Computed values

Sc20Zr7N26 (space group Fm-3m) | r2SCAN | width of the hyperbolic energy window: 0.00 eV | chroma in the L*a*b* color space: 33 | lightness index L*: 43 | a* (redness/greenness): 30 | CIELAB b*: -14 | lowest plasma energy ħω_p over all polarisations: 2.86 eV
Ca2AgNi2V2O8(AsO4) (space group I41/acd, tetragonal) | r²SCAN+U (remark: the magnetic order is undecided) | net spin moment: 0.20 μB/atom
KNaSb2Se2S2 (space group P1) | r²SCAN+rVV10 | calculated smallest direct band-gap energy Eg,dir: 1.19 eV
CuGaOS (space group P21/c, monoclinic) | BSE on r²SCAN | O K-edge linear dichroism: 1.93 Mb | E_CBM − E_peak for the first O K-edge XANES peak (BSE): -1.3 eV
Cs2TlCuVTe4 (space group Pna21, orthorhombic) | r2SCAN (remark: the magnetic order is undecided) | net spin moment: 0.11 μB/atom
GeTeO5(110) surface (space group C2/c, monoclinic) | r2SCAN | surface formation energy: 1.19 J m⁻²
Cs2LiVO4 (space group Cmc21) | r2SCAN | bulk modulus K: 33 GPa
BeCP2(001) surface (space group I-42d, tetragonal) | r²SCAN+rVV10 (remark: may be polar) | surface formation energy: 1.67 J m⁻²
ZnBe2Te3 (space group P63mc, hexagonal) | r2SCAN | formation energy: -0.47 eV atom⁻¹
HoOs3IrP12(02-21) surface (space group R-3, rhombohedral) | r2SCAN | surface formation energy: 1.49 J m⁻²
NiCr2O7 (space group P21/c, monoclinic) | r²SCAN+U | cell volume per atom: 16.2 Å³ per atom
normal spinel Mg2SnO4 (space group Fd-3m), temperature: 300 | r2SCAN | κph ∥ c (300 K, BTE, r2SCAN): 28.17 W m⁻¹ K⁻¹ | κL(isotopically pure)/κL(natural) − 1 (r2SCAN, 300 K): 4.5 %
half-Heusler LiAlSi | r2SCAN | volumetric mass density: 1.99 g/cc | ΔE vs. competing phases: -102 meV atom⁻¹ | cohesive energy per atom: 3.53 eV atom⁻¹
YPdSi2 (space group Cmcm) | r²SCAN+rVV10 | bulk modulus K: 124 GPa
Ti2NbB6 (space group P6/mmm, hexagonal) | phonons alone in r²SCAN, at 300 K | electron MFP at 300 K from r²SCAN: 18.7 nm
chalcopyrite CuGaTe2 | HSE06 | calculated smallest direct band-gap energy Eg,dir: 1.39 eV [experiment: band gap = 1.2 eV]
La2Pt2O7 (space group Fd-3m, cubic) | r2SCAN | cell volume per atom: 13.4 Å³ per atom
Mg4B6O12Te (space group I-43m, cubic) | r2SCAN | cell volume per atom: 10.3 Å³ per atom
Li2CaSnGeTe3Se (space group R3m, rhombohedral) | HSEsol | cell volume per atom: 25.7 Å³ per atom
Te8S (space group C2), (111) surface | r2SCAN | surface formation energy: 0.09 J m⁻²
Sc3InTe6 (space group R3, rhombohedral) | r2SCAN | formation energy: -1.13 eV atom⁻¹
NaGe2As2 (space group R-3m) | r²SCAN+rVV10 | net spin moment: 0.00 μB/atom
Mg6Hf2N6ClF (space group Fm-3m, cubic) | r2SCAN | clamped-ion dielectric permittivity ε(∞): 6.03 | lowest zone-centre optical mode frequency: 112 cm-1 | highest Γ-point phonon frequency including LO–TO splitting: 736 cm-1 | average frequency of the IR-active modes: 163 cm-1
K2Ti4O9 (space group C2/c), temperature: 300 | r²SCAN+U | κph ∥ c (300 K, BTE, r2SCAN with Hubbard U): 1.80 W m⁻¹ K⁻¹